Calculated properties

Sc2In3AlN6 (Pm, No. 6), -1% uniaxial strain parallel to [100]
functional: r2SCAN
electron effective mass: 0.45 m0

In2Al8P5Sb5 (Cm), +1.5% uniaxial strain along [010]
functional: PBE
electron effective mass: 0.14 m0

MoSSe, 2D sheet
functional: vdW-DF-C09
electron effective mass: 0.63 m0

ordered TiNCl0.5Br0.5 (Pmm2, No. 25)
functional: r2SCAN
remark: doubtful
electron effective mass: 0.42 m0

ordered W0.25Mo0.75Te2 (Imm2, No. 44)
functional: r2SCAN
remark: doubtful
electron effective mass: 0.55 m0

ordered HTa0.5Nb0.5O3 (R3, No. 146)
functional: PBEsol
electron effective mass: 0.59 m0

CuAu-ordered GaAs0.5P0.5, -3% biaxial strain parallel to (001)
functional: r²SCAN+D3(BJ)
electron effective mass: 0.33 m0

antiferrodistortive strontium titanium trioxide, -1% biaxial strain parallel to (001)
functional: PBE
remark: doubtful
electron effective mass: 0.66 m0
expt.: unstrained SrTiO3 (I4/mcm): electron mass 1.5 m_e (single crystal, quantum oscillations)

ordered Ba0.5Sr0.5TiO3 (P4/mmm, No. 123), -1.2% uniaxial strain parallel to [100]
functional: PBEsol
electron effective mass: 0.55 m0

ScPb2TaO6 (P4/mmm, No. 123)
functional: PBE
remark: doubtful
electron effective mass: 0.46 m0

cubic perovskite potassium calcium trifluoride
functional: PBE
electron effective mass: 0.57 m0

ordered LuGa0.5Al0.5O3 (Cm, No. 8)
functional: PBEsol
electron effective mass: 0.36 m0

SrMg2P2 (P-3m1, No. 164), same cell size and shape as SrMg2As2
functional: PBEsol
electron effective mass: 0.39 m0

BiSbI6, sheet, +2% uniaxial strain along a shortest lattice vector
functional: LDA
electron effective mass: 0.50 m0

Lu2Ge2O5 (P-3m1, No. 164), at 8 GPa
functional: PBE
electron effective mass: 0.35 m0

CsBa2PCl2 (P-6m2, No. 187)
functional: PBEsol+D3(BJ)
electron effective mass: 0.49 m0